DFT results

Crystal; Symmetry; System; Method; Remark; Result; experimental value
TiPtPd2Si4; Pm; -2% uniaxial strain along [010]; PBEsol; -; "maximum first-shell Si–neighbour separation r_max 2.694 Å; strain averaged over the two transverse directions 0.766 %"; -
SiS2-type beryllium bromide; -; uniaxial strain ∥ [001]: -1.2%; PBE+D3(BJ); -; calculated energy band gap 5.36 eV; -
GeSi5; I-4m2, no. 119; under 2 GPa pressure; PBEsol; -; softest optical mode frequency at q = 0 (negative if unstable) 103.7 cm^-1; -
BiSb3Se6; -; sheet; PBEsol; -; conduction-band effective mass 0.11 mₑ; -
Ge2ScGaTe5; P3m1, no. 156; -; rVV10; -; average volume per atom 29.6 Å3/atom; -
Na2PF; P3, no. 143; -; PBEsol; -; density of states within about 0.4 eV of the Fermi energy 0.391 states/eV per atom; -
titanium trialuminide; P4/mmm, no. 123; -; PET-OMat-S (machine-learned potential); -; softest optical mode frequency at q = 0 (negative if unstable) 79.37 cm^-1; -
Ti2CN; Cmmm, no. 65; shear strain of +4.5% between the [100] and [010] directions; PBE; -; "density of states within about 0.4 eV of the Fermi energy 0.315 states/eV per atom; energy difference ΔE with respect to the unstrained lattice 13.19 meV atom⁻¹; tangential stress 9.427 GPa"; -
LaCuOTe; P4/nmm; -; PET-OMAD-S+D3(BJ) (machine-learned potential); doubtful: it relaxed to a cell whose proportions differ from the given one's by over 8%; softest optical mode frequency at q = 0 (negative if unstable) 14.35 cm^-1; -
TaTeSe; -; two-dimensional (2D) nanosheet, uniaxial strain of +1.6% in the sheet plane, transverse to the shortest primitive vector; r2SCAN; -; WF 5.19 eV; -
Ga5P3As2; R3m, no. 160; -2.25% equibiaxial strain in (0001); GW (G0W0 from PBE); -; calculated energy band gap 1.54 eV; unstrained GaAs0.4P0.6 (alloy, F-43m): band gap 2.1 eV (300 K)
WTi3O8; C2/m; -; CHGNet 0.3.0 (machine-learned potential); without LO-TO splitting; maximum zone-center phonon frequency (no LO-TO splitting) 627 cm^-1; -